compound & space group & case & method & remark & result & experiment \\
\hline
BaMg2Zn2 & C2/m & - & LAK & doubtful: it includes the strain energy of another functional's geometry & formation enthalpy -0.1 eV per atom & - \\
TaTe₄ & No. 124 & - & LDA & - & lowest Γ-point phonon frequency excluding acoustic modes (imaginary reported as negative) 38.21 cm⁻¹ & - \\
Ag₄Al₃ & No. 71 & (001) plane strained biaxially by +1% & EAM (force field) & doubtful: it relaxed to a cell whose proportions differ from the given one's by over 8% & volume 17 Å³/atom & - \\
CaPbF₆ & No. 148 & - & HLE17 & - & calculated smallest direct gap 4.413 eV & - \\
Hf₃ZrSe₈ & No. 164 & under 4 GPa & HSE & - & calculated electronic band gap 0.5 eV & - \\
ScIn₂AlN₄ & No. 12 & - & r²SCAN & - & lowest Γ-point phonon frequency excluding acoustic modes (imaginary reported as negative) 133.8 cm⁻¹; mean electronic dielectric constant ε∞ 7.533; static refractive index n(0) averaged over directions 2.745 & - \\
In₂GaAl₂As₅ & No. 119 & cell parameters taken from In₂GaAl₂P₅ & r²SCAN & - & static dielectric constant ε0 11 & - \\
NiCo₃GeSi₃ & No. 146 & - & GGA-PBEsol & - & elastic constant C33 364.2 GPa; elastic constant C44 97.19 GPa; ν_VRH 0.294; polycrystalline P-wave velocity 6.948 km s⁻¹; aggregate shear-wave velocity VS 3.756 km s⁻¹; Debye temperature derived from elastic moduli 560.9 K & - \\
Ba₂InRh₃O₈ & No. 160 & - & HSE & - & formation enthalpy -1.6 eV per atom & - \\
La3YO & Pm-3m & at 0.5 GPa & optB88-vdW & - & volume 28 Å³/atom & - \\
Pd₂PtAg & No. 123 & - & r²SCAN+rVV10 & - & volume 15 Å³/atom & - \\
PbCdSn₂Se₄ & No. 12 & - & GGA-PBEsol & - & volume 26 Å³/atom & - \\
Ti₂NbAl₂ & No. 38 & - & optB88-vdW & doubtful: it includes the strain energy of another functional's geometry & formation enthalpy -0.2 eV per atom & - \\
Cu₂MnSiSe₄ & No. 121 & (001) plane strained biaxially by +0.8% & HSE & - & lowest Γ-point phonon frequency excluding acoustic modes (imaginary reported as negative) 57.63 cm⁻¹ & - \\
FeNi₂Te₄ & No. 12 & under 10 GPa & r²SCAN+rVV10+SOC & - & density of electronic states g(E) within roughly 0.2 eV on either side of the Fermi level 0.681 states/eV per atom & - \\
InP & I4/m & - & GGA-PBEsol & without LO-TO splitting & highest optical phonon frequency at Γ 357 cm⁻¹ & InP (zinc blende (B3), F-43m): highest zone-centre phonon = 306.9 cm⁻¹ (confocal micro-Raman) \\
CrLi₈ & No. 139 & - & PBEsol+SOC & - & magnetic moment per atom 0.5 Bohr magnetons per atom & - \\
K₂AlO₂F & No. 164 & - & GGA-PBEsol & - & formation enthalpy -2.4 eV per atom & - \\
MgSn₈ & No. 139 & cell parameters taken from MgIn₈ & PET-OMat-S (machine-learned potential) & - & lowest Γ-point phonon frequency excluding acoustic modes (imaginary reported as negative) 12.95 cm⁻¹ & - \\
LiLaAg₂ & No. 166 & - & HSE & - & elastic constant C13 35.69 GPa; elastic constant C33 70.42 GPa; elastic constant C44 18.03 GPa; ν_VRH 0.336; polycrystalline P-wave velocity 3.312 km s⁻¹; aggregate shear-wave velocity VS 1.646 km s⁻¹ & - \\
τ-MnAl & - & (110) plane strained biaxially by -1.6% & HSE & doubtful & total energy per atom referenced to zero strain 5.244 meV/atom; average in-plane normal stress (+ tensile, − compressive) -3.456 GPa & - \\
LiAgPb₂I₆ & No. 146 & - & PBE0-1/3 & - & calculated electronic band gap 4.2 eV & - \\
BaTl2Te4 & P4/nbm & - & PET-OMAD-S (machine-learned potential) & - & volume 37 Å³/atom & - \\
SrInN & No. 129 & - & HSE & - & volume 21 Å³/atom & - \\
GeSiC & No. 44 & - & HSE12 & - & volume 14 Å³/atom & - \\
D022 VPd3 & I4/mmm & +2% biaxial strain in the (001) plane, other dimensions held & GGA-PBEsol & - & magnetic moment per atom 0.1 Bohr magnetons per atom & - \\
HfZr₃N₄ & No. 47 & - & HSE & - & density of electronic states g(E) within roughly 0.2 eV on either side of the Fermi level 0.275 states/eV per atom & - \\
NiCu & No. 51 & cell parameters taken from PtCu & PBEsol+SOC & - & magnetic moment per atom 0.2 Bohr magnetons per atom & - \\
HgCu₄ & No. 87 & - & GGA-PBEsol & - & volume 13 Å³/atom & - \\
Mo₂Co₃Ag & No. 187 & - & GGA-PBEsol & - & lowest Γ-point phonon frequency excluding acoustic modes (imaginary reported as negative) 59.18 cm⁻¹ & - \\
Cs₂ZnO₂ & No. 72 & - & GGA-PBEsol & - & static dielectric constant ε0 16 & - \\
NbZn₂Ga & No. 123 & - & GGA-PBEsol & - & electrical resistivity at 300 K 7 μΩ cm & - \\